Simulation summary

InGa7P5As3 (Cm) by DFT-PBE → theoretical E$_{gap}$ 0.76 eV
B6N5P (P-6m2), at 2 GPa by rev-vdW-DF2 (remark: doubtful: the gap is so narrow that the bands may be crossed or inverted) → theoretical E$_{gap}$ 0.04 eV
hexagonal BaAs$_2$ (P6/mmm) by TPSS → theoretical E$_{gap}$ 0.00 eV
monoclinic SnGe$_3$S$_4$ (C2/m), -2% isotropic strain within the (001) plane by DFT-r2SCAN → theoretical E$_{gap}$ 0.00 eV [experiment: Ge0.75Sn0.25S (Pnma): band gap = 1.4 eV (nanostructure, diffuse reflectance)]
monoclinic Al$_4$PAs$_2$Sb (Pm) by DFT-PBE → theoretical E$_{gap}$ 0.69 eV
theta-tantalum(III) nitride, at 12 GPa by DFT (LDA) → theoretical E$_{gap}$ 0.00 eV [experiment: TaN (ε, hexagonal, P-62m) at ambient pressure: band gap = 0 eV (a metal, no gap)]
tetragonal Al$_4$PSb$_3$ (P-4m2), strained +1.5% in shear between [001] and [110] by HSE06@PBE → theoretical E$_{gap}$ 1.38 eV
cubic ZnIr$_3$N (Pm-3m) by DFT-r2SCAN → theoretical E$_{gap}$ 0.00 eV
trigonal WTiN$_2$ (P3m1) by DFT (LDA) → theoretical E$_{gap}$ 0.00 eV
α-SnSe (Pnma) by DFT-HSE06 (remark: doubtful: the k-points may have missed a band edge, or a crossing of bands) → theoretical E$_{gap}$ 0.97 eV [experiment: band gap = 0.86 eV (α)]
trigonal Ca$_6$P$_3$Br$_2$Cl (P31m) by PBE0@PBE → theoretical E$_{gap}$ 3.46 eV
cubic TaCoSn$_2$O$_6$ (Fm-3m) by WC → theoretical E$_{gap}$ 0.53 eV
tetragonal SnGeO$_4$ (I4$_1$md) by DFT-PBE → theoretical E$_{gap}$ 0.76 eV
wurtzite GaP (P63mc) by HSE06@PBE → theoretical E$_{gap}$ 2.16 eV [experiment: GaP (wurtzite, P63mc): band gap = 2.13 eV (nanostructure, 4 K)]
cubic IrMgSr$_2$O$_6$ (Fm-3m), +2% isotropic strain within the (111) plane by DFT-PBE → theoretical E$_{gap}$ 0.00 eV
trigonal Cd$_3$ZnBe$_2$SSe$_5$ (P3m1) by DFT-HSE06 → theoretical E$_{gap}$ 1.67 eV
La2YNbO7 (Ama2) by HSE06@PBE → theoretical E$_{gap}$ 4.87 eV
rhombohedral CdPbSe$_2$ (R-3m) by DFT-r2SCAN → theoretical E$_{gap}$ 0.72 eV
NiO (nickelous oxide), two-dimensional structure, in-plane ε$_{xx}$ = ε$_{yy}$ = -1% by PW91 → theoretical E$_{gap}$ 0.00 eV
rhombohedral AlInN$_2$ (R3m), under uniaxial strain of +1.6% in the [0001] direction by PBE+D3 → theoretical E$_{gap}$ 0.40 eV [experiment: Al0.5In0.5N (alloy, wurtzite, P63mc): optical gap = 2.56 eV (film, sputtered on sapphire, degenerate n-type 10^20-10^21 cm-3, Burstein-Moss shifted)]
orthorhombic BiSbO$_2$Te$_2$ (Cmmm) by DFT-r2SCAN → theoretical E$_{gap}$ 0.00 eV
trigonal Sn$_5$Li$_{18}$Si$_3$ (P3m1), in the unit cell of Li$_{18}$Si$_3$Ge$_5$ by DFT-r2SCAN → theoretical E$_{gap}$ 0.00 eV
monoclinic CuAuTl$_2$O$_2$ (C2/m) by B3LYP → theoretical E$_{gap}$ 1.98 eV
rhombohedral TiW$_3$ZrC$_5$ (R3m) by optB88-vdW → theoretical E$_{gap}$ 0.00 eV
orthorhombic SnSiO$_4$ (Cmmm), in the unit cell of TiSiO$_4$ by HSEsol → theoretical E$_{gap}$ 4.63 eV
α-quartz germanium(IV) oxide (P3$_1$21) by DFT (LDA) → theoretical E$_{gap}$ 3.42 eV [experiment: band gap = 6.6 eV (hexagonal, quartz type)]
In2Ga3Al3N8 (Pm), Pm order with 60% unlike pairs by DFT-r2SCAN → theoretical E$_{gap}$ 1.48 eV
tetragonal NbTaNa$_2$O$_6$ (P4/mmm) by GW (G0W0 from PBE) → theoretical E$_{gap}$ 2.81 eV
trigonal SnTiS$_4$ (P-3m1) by PBEsol0 → theoretical E$_{gap}$ 1.66 eV
trigonal Zn$_3$Cd$_3$Mg$_2$O$_8$ (P3m1), under biaxial strain of +2.4% in the (11-20) plane, other dimensions fixed by DFT-PBEsol → theoretical E$_{gap}$ 0.25 eV
HfSiC2 (P3m1), +2% uniaxial strain along [0001] by HSE06@PBE → theoretical E$_{gap}$ 1.72 eV
tetragonal TiZrCa$_2$O$_6$ (P4/mmm) by HSEsol → theoretical E$_{gap}$ 3.11 eV